{"formula": "C₃₁H₁₉N₃", "sg": "No. 9", "case": "ε_biax = -0.5% in the (001) plane", "xc": "rVV10", "lattice constant a [Å]": 16.48, "lattice constant b [Å]": 13.97, "lattice constant c [Å]": 9.183, "density [g/cm³]": 1.367, "mean distance to the nearest neighbour [Å]": 1.169, "shortest distance from N to its first shell of neighbours [Å]": 1.166}
{"formula": "C₁₈H₁₀Cl₂O₂S₂", "sg": "No. 14", "experiment": "volume 11.04 Å³/atom (130 K, diffraction)", "xc": "r2SCAN+D3(BJ)", "volume [Å³/atom]": 11.0}